Computed values

monoclinic zirconium germanate (ZrGeO4) in P21, no. 4
functional: rigid-ion Morse (force field)
remark: doubtful: it relaxed to a cell whose proportions differ from the given one's by over 8%; without LO-TO splitting
top zone-centre optical mode: 922 1/cm
experiment: ZrGeO4 (I41/a): highest zone-centre phonon = 802 cm⁻¹ (powder, Raman spectroscopy)

B2 ruthenium aluminide in Pm-3m, no. 221, -3% biaxial strain in the (001) plane
functional: DFT (PBE)
remark: without LO-TO splitting
top zone-centre optical mode: 338 1/cm

orthorhombic Ge1 O4 Sn1 in Cmmm, no. 65
functional: PET-OMat-S (machine-learned potential)
remark: without LO-TO splitting
top zone-centre optical mode: 738 1/cm

trigonal Ga1 In1 N2 in P3m1, no. 156
functional: PET-OMat-S (machine-learned potential)
remark: without LO-TO splitting
top zone-centre optical mode: 622 1/cm

tetragonal Cd1 Hg1 Se2 in P-4m2, no. 115, on the lattice of CdHgS2
functional: PBE+D3
remark: without LO-TO splitting
top zone-centre optical mode: 248 1/cm

half-Heusler ScPdSb in F-43m, +1.5% biaxial strain in the (110) plane
functional: SevenNet-l3i5+D3(BJ) (machine-learned potential)
remark: without LO-TO splitting
top zone-centre optical mode: 218 1/cm

InAl4N5 in R-3m, -2.25% biaxial strain in the (0001) plane, other dimensions held
functional: DFT (PBEsol)
remark: without LO-TO splitting
top zone-centre optical mode: 829 1/cm

hexagonal Al1 C2 In1 Ti4 in P-6m2, no. 187
functional: MACE-MPA-0 (machine-learned potential)
remark: without LO-TO splitting
top zone-centre optical mode: 546 1/cm

tetragonal As2 In6 P3 Sb1 in P-4m2, no. 115
functional: DFT (PBEsol)
remark: without LO-TO splitting
top zone-centre optical mode: 306 1/cm

rhombohedral In1 N2 Sc1 in R-3m, no. 166
functional: DFT-LDA
remark: without LO-TO splitting
top zone-centre optical mode: 594 1/cm

rock-salt BaS in Fm-3m, on the lattice of BaSe
functional: DFT (PBEsol)
remark: without LO-TO splitting
top zone-centre optical mode: 111 1/cm
experiment: unstrained BaS (Fm-3m): highest zone-centre phonon = 150 cm⁻¹ (infrared reflection TO mode)

NiTi in P21/m
functional: PET-MAD-S 1.6 (machine-learned potential)
remark: without LO-TO splitting
top zone-centre optical mode: 256 1/cm